First-principles data

Co1 Pd2 (space group No. 139) was studied in r²SCAN, where its a equals 2.709 Å, its lattice parameter c equals 11.31 Å, its crystallographic density Dx equals 10.87 g cm⁻³ and its average nearest-neighbor distance equals 2.619 Å.

Within r²SCAN, Co3 Hf2 Ni1 Si4 (space group No. 21) is found to have an a of 5.235 Å, a unit-cell parameter b of 9.584 Å, a lattice parameter c of 5.235 Å, a crystallographic density Dx of 8.912 g cm⁻³ and an average nearest-neighbor distance of 2.346 Å.

Ba4 Ge3 Si1 (space group No. 8) (-0.8% uniaxial strain along [010]) was studied in r²SCAN, where its a equals 10.18 Å, its unit-cell parameter b equals 8.480 Å, its lattice parameter c equals 6.550 Å, its crystallographic density Dx equals 5.072 g cm⁻³, its average nearest-neighbor distance equals 3.001 Å and its distance from germanium to the closest atom in its first coordination shell equals 2.555 Å.

In experiments on Na3SeH (Pm-3m), a = 4.559 Å (cubic antiperovskite, 300 K, synchrotron powder XRD). Na3SeH (space group Pm-3m) was studied in r²SCAN, where its a equals 4.498 Å, its crystallographic density Dx equals 2.717 g cm⁻³ and its average nearest-neighbor distance equals 2.436 Å.

Within r²SCAN, Al1 Co4 Ga1 Ti2 (space group No. 123) (P4/mmm order with 33% unlike pairs) is found to have an a of 4.170 Å, a lattice parameter c of 5.582 Å, a crystallographic density Dx of 7.324 g cm⁻³ and an average nearest-neighbor distance of 2.509 Å.

Al1 Ga7 Se5 Te3 (space group No. 156) was studied in r2SCAN+D3(BJ), where its a equals 3.877 Å, its lattice parameter c equals 32.80 Å, its crystallographic density Dx equals 5.027 g cm⁻³, its average nearest-neighbor distance equals 2.487 Å, its distance from tellurium to the closest atom in its first coordination shell equals 2.608 Å and its longest Te–neighbour distance in the first coordination sphere equals 2.612 Å.

BaSr2Mg3O6 (space group C2) was studied in HSE, where its a equals 10.02 Å, its unit-cell parameter b equals 5.736 Å, its lattice parameter c equals 6.602 Å, its crystallographic density Dx equals 4.216 g cm⁻³, its average nearest-neighbor distance equals 2.090 Å and its angle β between the conventional lattice vectors a and c equals 90.86 degrees.

MoNi5 (space group P-62m) was studied in r²SCAN, where its a equals 4.366 Å, its lattice parameter c equals 4.069 Å, its crystallographic density Dx equals 9.626 g cm⁻³, its average nearest-neighbor distance equals 2.490 Å, its distance from molybdenum to the closest atom in its first coordination shell equals 2.521 Å and its longest Mo–neighbour distance in the first coordination sphere equals 2.529 Å.

Within rVV10, Hg1 S2 V1 (space group No. 26) (no spin) is found to have an a of 9.036 Å, a unit-cell parameter b of 3.211 Å, a lattice parameter c of 5.622 Å, a crystallographic density Dx of 6.428 g cm⁻³ and an average nearest-neighbor distance of 2.483 Å.

Within r²SCAN, Sc3C2 (space group R-3m) (at 5 GPa) is found to have an a of 3.321 Å, a lattice parameter c of 24.92 Å, a crystallographic density Dx of 3.326 g cm⁻³, an average nearest-neighbor distance of 2.223 Å, a distance from carbon to the closest atom in its first coordination shell of 2.179 Å and a longest C–neighbour distance in the first coordination sphere of 2.398 Å.

Within HSE, B1 H5 Zn1 (space group No. 15) is found to have an a of 6.297 Å, a unit-cell parameter b of 7.031 Å, a lattice parameter c of 6.035 Å, a crystallographic density Dx of 2.259 g cm⁻³, an average nearest-neighbor distance of 1.351 Å and an angle β between the conventional lattice vectors a and c of 116.6 degrees.

Within r²SCAN, Mo2 Si1 (space group No. 162) (+0.75% biaxial strain in the (0001) plane) is found to have an a of 5.908 Å, a lattice parameter c of 5.277 Å, a crystallographic density Dx of 6.871 g cm⁻³, an average nearest-neighbor distance of 2.409 Å, a distance from silicon to the closest atom in its first coordination shell of 2.467 Å and a longest Si–neighbour distance in the first coordination sphere of 2.492 Å.

Pt2 Si2 Ti1 Zr1 (space group No. 115) was studied in HSE, where its a equals 4.220 Å, its lattice parameter c equals 5.965 Å, its crystallographic density Dx equals 9.150 g cm⁻³ and its average nearest-neighbor distance equals 2.570 Å.

Ga3 In1 P1 Sb3 (space group No. 25) was studied in r²SCAN, where its a equals 4.281 Å, its unit-cell parameter b equals 8.620 Å, its lattice parameter c equals 6.046 Å, its crystallographic density Dx equals 5.360 g cm⁻³ and its average nearest-neighbor distance equals 2.559 Å.

In the lab, O1 Zr3 (P6322) shows a = 5.617, c = 5.185 Å (powder, doped, neutron diffraction). O1 Zr3 (space group No. 182) (at 5 GPa) was studied in r²SCAN, where its a equals 5.589 Å, its lattice parameter c equals 5.141 Å, its crystallographic density Dx equals 6.918 g cm⁻³, its average nearest-neighbor distance equals 2.252 Å, its distance from zirconium to the closest atom in its first coordination shell equals 2.252 Å and its longest Zr–neighbour distance in the first coordination sphere equals 2.252 Å.

Rh8Co (space group I4/mmm) (at 6 GPa) was studied in GGA-PBEsol, where its a equals 7.914 Å, its lattice parameter c equals 3.728 Å, its crystallographic density Dx equals 12.55 g cm⁻³, its average nearest-neighbor distance equals 2.614 Å, its distance from cobalt to the closest atom in its first coordination shell equals 2.620 Å and its longest Co–neighbour distance in the first coordination sphere equals 2.622 Å.

Within r²SCAN, Ag4 Cu1 Ni1 Sn2 (space group No. 6) (+1% uniaxial strain along [100]) is found to have an a of 5.291 Å, a unit-cell parameter b of 4.508 Å, a lattice parameter c of 5.762 Å, a crystallographic density Dx of 9.585 g cm⁻³, an average nearest-neighbor distance of 2.683 Å and a distance from copper to the closest atom in its first coordination shell of 2.648 Å.

Within r²SCAN, CdZnSi2O6 (space group P3m1) is found to have an a of 3.160 Å, a lattice parameter c of 11.86 Å, a crystallographic density Dx of 5.340 g cm⁻³ and an average nearest-neighbor distance of 1.796 Å.

LaCmBr3Cl3 (space group No. 174) (+1.5% uniaxial strain along [11-20]) was studied in GGA-PBEsol, where its a equals 7.638 Å, its lattice parameter c equals 4.261 Å, its crystallographic density Dx equals 5.604 g cm⁻³, its average nearest-neighbor distance equals 2.934 Å, its distance from lanthanum to the closest atom in its first coordination shell equals 2.894 Å and its longest La–neighbour distance in the first coordination sphere equals 3.136 Å.

Mn2Cu3CoO6 (space group C2/m) was studied in PBE+U, where its a equals 5.603 Å, its unit-cell parameter b equals 2.964 Å, its lattice parameter c equals 17.16 Å and its angle β between the conventional lattice vectors a and c equals 94.20 degrees.

As measured, Mn4C (Pm-3m) has a = 3.873 Å (X-ray powder diffraction). perovskite-type Mn4C (space group No. 221) was studied in GGA-PBEsol (remark: doubtful), where its a equals 3.721 Å, its crystallographic density Dx equals 7.472 g cm⁻³, its average nearest-neighbor distance equals 2.014 Å, its distance from carbon to the closest atom in its first coordination shell equals 1.860 Å and its longest C–neighbour distance in the first coordination sphere equals 1.860 Å.

F3 N1 S1 (space group No. 62) was studied in r2SCAN+D3(BJ), where its a equals 7.007 Å, its unit-cell parameter b equals 6.023 Å, its lattice parameter c equals 6.736 Å, its crystallographic density Dx equals 2.408 g cm⁻³ and its average nearest-neighbor distance equals 1.500 Å.

Cs2 In1 Sb1 (space group No. 11) (+0.5% uniaxial strain along [010]) was studied in HSE, where its a equals 7.897 Å, its unit-cell parameter b equals 4.688 Å, its lattice parameter c equals 11.38 Å, its crystallographic density Dx equals 4.160 g cm⁻³, its average nearest-neighbor distance equals 3.431 Å and its distance from indium to the closest atom in its first coordination shell equals 2.936 Å.

Within r²SCAN, Mo1 Nb5 (space group No. 65) (at 16 GPa) is found to have an a of 4.515 Å, a unit-cell parameter b of 13.58 Å, a lattice parameter c of 3.185 Å, a crystallographic density Dx of 9.534 g cm⁻³, an average nearest-neighbor distance of 2.743 Å and an avg. NN distance at the Nb site (14 neighbors) of 2.951 Å.

When Co1 O2 Pt1 (R-3m) is measured, a = 2.82, c = 17.8 Å (delafossite). Within r²SCAN, Co1 O2 Pt1 (space group No. 166) is found to have an a of 2.822 Å, a lattice parameter c of 17.80 Å, a crystallographic density Dx of 11.61 g cm⁻³, an average nearest-neighbor distance of 1.921 Å, a distance from oxygen to the closest atom in its first coordination shell of 1.894 Å and a longest O–neighbour distance in the first coordination sphere of 2.000 Å.

In the lab, Cl3 Mo1 (monoclinic) at ambient pressure shows a density of 3.74 g/cm³ (298 K). Cl3 Mo1 (space group No. 221) (at 1.5 GPa) was studied in r²SCAN, where its a equals 4.739 Å, its crystallographic density Dx equals 3.156 g cm⁻³, its average nearest-neighbor distance equals 2.370 Å, its distance from molybdenum to the closest atom in its first coordination shell equals 2.370 Å, its longest Mo–neighbour distance in the first coordination sphere equals 2.370 Å and its ΔV/V equals -2.220 %.

Within rVV10, C12H10P2Te2 (space group No. 1) (at 4 GPa) is found to have an a of 4.016 Å, a unit-cell parameter b of 9.040 Å, a lattice parameter c of 9.194 Å, a crystallographic density Dx of 2.741 g cm⁻³, an average nearest-neighbor distance of 1.303 Å and a distance from tellurium to the closest atom in its first coordination shell of 2.129 Å.

Within HSE, SnGeSc4Se8 (space group R3m) is found to have an a of 7.885 Å, a lattice parameter c of 20.85 Å, a crystallographic density Dx of 4.450 g cm⁻³ and an average nearest-neighbor distance of 2.626 Å.

Within r²SCAN, Bi1 Cd1 Sb1 Zn2 (space group No. 164) (-0.5% biaxial strain in the (0001) plane) is found to have an a of 4.339 Å, a lattice parameter c of 15.28 Å, a crystallographic density Dx of 7.653 g cm⁻³, an average nearest-neighbor distance of 2.807 Å, a distance from cadmium to the closest atom in its first coordination shell of 3.086 Å and a longest Cd–neighbour distance in the first coordination sphere of 3.128 Å.

Within r²SCAN, As4 Si3 (space group No. 215) (-3% uniaxial strain along [111]) is found to have an a of 5.295 Å, a crystallographic density Dx of 4.299 g cm⁻³, an average nearest-neighbor distance of 2.370 Å, a distance from arsenic to the closest atom in its first coordination shell of 2.364 Å, a longest As–neighbour distance in the first coordination sphere of 2.405 Å and a mean strain normal to the load axis of 0.565 %.

Al1 Ir2 Ti1 (space group No. 225) was studied in GGA-PBEsol, where its a equals 6.088 Å, its crystallographic density Dx equals 13.52 g cm⁻³ and its average nearest-neighbor distance equals 2.636 Å.

Within r²SCAN, Nb1 O4 Sr2 (space group No. 139) is found to have an a of 4.021 Å, a lattice parameter c of 12.64 Å, a crystallographic density Dx of 5.398 g cm⁻³ and an average nearest-neighbor distance of 2.142 Å.